Calculated properties

Formula & Space group & System & Functional & Remark & Result & experiment \\
\hline
FeB-type TiSi & Pnma & (100) surface, 13.1 Å film & DFT-PBE & - & work function φ 2.94 eV & - \\
CuAl₇ intermetallic & No. 65 & - & DFT-PBE & doubtful: the k-mesh, or the interpolation on it, may be too coarse & electronic density of states near the Fermi level (within about 0.2 eV) 0.364 states/eV per atom & - \\
WGeSi & No. 107 & (100) surface plane, 6.5 Å thick layer & r²SCAN+SOC & - & work function φ 4.95 eV & - \\
niobium carbide NbC & No. 187 & - & AM05 & - & average volume per atom 11.5 Å³ per atom & NbC (Fm-3m): volume 11.16 Å³/atom (diffraction) \\
MgHgZnTe3 & P3m1 & (11-20) surface, 9.0 Å film & DFT-r2SCAN & - & ionization potential 5.53 eV & - \\
InGa3Se4 & P3m1 & Pb substituting for Ga (site 2 of 3), 1 in 12 & PBE+D3(BJ) & doubtful: the moment doesn't fit the electron count, so bands are partly filled on this k-mesh & total spin moment per cell 0.556 Bohr magnetons; largest atomic spin magnetic moment 0.076 Bohr magnetons & - \\
gallium aluminum phosphide Ga₂AlP₃ & No. 8 & Te_{P} defect (next to 1 Al and 3 Ga), 1 in every 15 substituted & DFT-r2SCAN & doubtful & substitution energy 1.71 eV & - \\
InB₂P₂As & No. 119 & neutral v_{P} defect, vs. pure elements, 30 atoms/cell & DFT-PBEsol & - & E_f 1.22 eV & - \\
B₂NP & No. 156 & (112̄0) surface plane, 5.8 Å thick layer & optB88-vdW & - & conduction band minimum below the vacuum level 4.52 eV & - \\
Sn4Ge3Si5 & Cm & neutral Si vacancy (site 1 of 5), 36-atom cell & DFT-r2SCAN & doubtful & total spin moment per cell 0.222 Bohr magnetons; largest atomic spin magnetic moment 0.035 Bohr magnetons & - \\
tin sulfide Sn₃S₂ & No. 11 & - & rev-vdW-DF2 & - & a 7.653 Å; b-axis lattice constant 4.049 Å; cell length c 8.746 Å; D_calc 5.270 g/cm³; average nearest-neighbor distance 2.702 Å; β angle of the conventional unit cell 102.2 deg & - \\
indium gallium aluminum nitride In₃Ga₂AlN₆ & No. 156 & Cd_{In} defect (site 3 of 3), 1 in every 9 substituted & DFT (LDA) & doubtful: it includes the strain energy of another functional's geometry & substitution energy 2.24 eV & - \\
Pb₅S₃Se₂ & No. 166 & (112̄0) surface plane, 4.2 Å thick layer & DFT-PBE & doubtful: it includes the strain energy of another functional's geometry & E_surf 0.19 J/m^2 & - \\
cesium potassium silver oxide Cs₃KAg₄O₄ & No. 44 & - & DFT (LDA) & - & effective mass of electrons 0.43 m₀ & - \\
GaAlAg₂As₂I₂ & No. 5 & (100) surface plane, 6.1 Å thick layer & DFT-PBEsol & - & E_surf 0.29 J/m^2 & - \\
Ta₃CN₂ & No. 38 & (010) surface plane, 4.6 Å thick layer & DFT-PBE & - & average nearest-neighbor distance 2.028 Å; film thickness (nucleus to nucleus) 3.511 Å; minimum distance between any two atoms 2.004 Å & - \\
magnesium zinc oxide MgZn₂O₃ & No. 71 & (001) surface plane, 18.0 Å thick layer & DFT-PBEsol & - & calculated band-gap energy 0.96 eV & MgZn2O3 (alloy, P63mc): band gap 3.99 eV (film, optical transmission) \\
4H-CdI2 & P63mc & Se substituting for I (site 1 of 2), 1 in 16 & PBE+D3 & - & calculated widest gap in the density of states around EF 2.009 eV; calculated highest occupied to lowest unoccupied eigenvalue gap 0.000 eV & undoped CdI2 (P63mc): band gap 3.47 eV (an indirect gap, at an unstated temperature, from the absorption edge) \\
WMoRu₆ intermetallic & No. 187 & Ag_{Ru} defect (site 1 of 2), 16.7% Ag doping & DFT-PBEsol & - & electronic density of states near the Fermi level (within about 0.4 eV) 0.764 states/eV per atom & - \\
pyrolusite (MnO₂) & - & (100) surface plane, 8.9 Å thick layer & DFT-PBEsol & not the ground state & net magnetic moment μ 1.00 μ_B/atom & - \\
SiSe₂ & No. 122 & (110) surface plane, 8.0 Å thick layer & PBE+D3 & - & ionization potential 6.00 eV & - \\
α-cristobalite SiO₂ & No. 92 & (001) surface plane, 5.3 Å thick layer & PW91 & doubtful: it includes the strain energy of another functional's geometry & E_surf 1.94 J/m^2 & SiO2 (phase not stated): mean surface energy 0.287 J/m² (surface free energy in vacuo) \\
In2Ga2AlP5 & R3m & (11-20) surface, 4.0 Å film & DFT-PBE & - & ionization potential 5.63 eV & - \\
Ti₂HfGeO₈ & No. 10 & F_{O} defect (next to 1 Ge and 2 Ti), 1 in every 16 substituted & DFT-PBEsol & doubtful: the moment doesn't fit the electron count, so bands are partly filled on this k-mesh & total spin moment per cell 0.754 Bohr magnetons; largest atomic spin magnetic moment 0.266 Bohr magnetons & - \\
MnFePtNi & R3m & - & MACE-MPA-0 (machine-learned potential) & not the ground state & bulk modulus B0 133 GPa & - \\
RbK₂CsI₂Br₂ & No. 119 & - & PBEsol+D3(BJ) & doubtful & harmonic mean of the directional hole effective masses 0.856 m₀ & - \\
ScAlIn2O6 & R3 & - & DFT-HSE06 & doubtful: it includes the strain energy of another functional's geometry & energy of mixing ΔE_mix (reference states: ScIn₃O₆ and ScAl₃O₆, both in space group R3) 34.85 meV atom⁻¹ & - \\
zinc-blende CdS & No. 216 & (110) surface plane, 8.3 Å thick layer & DFT-PBEsol & - & calculated minimum direct band gap 1.633 eV & bulk CdS (cubic, F-43m): band gap 2.48 eV \\
Pd6Si2Ge & P-6 & - & DFT-r2SCAN & doubtful: it includes the strain energy of another functional's geometry & formation energy from the elements -0.65 eV/atom & - \\
zinc-blende GaN & No. 216 & (110) surface plane, 7.9 Å thick layer & HSE06@PBE & - & calculated band-gap energy 2.76 eV & bulk GaN (zincblende, F-43m): band gap 3.3 eV (0 K) \\
CdB₄Sn & No. 47 & Al_{Cd} defect, 1 in every 4 substituted & DFT-PBEsol & - & electronic density of states near the Fermi level (within about 0.4 eV) 0.268 states/eV per atom & - \\
TaVO4 & Cmmm & (100) surface, 9.8 Å film & DFT-PBEsol & - & work function φ 4.19 eV & - \\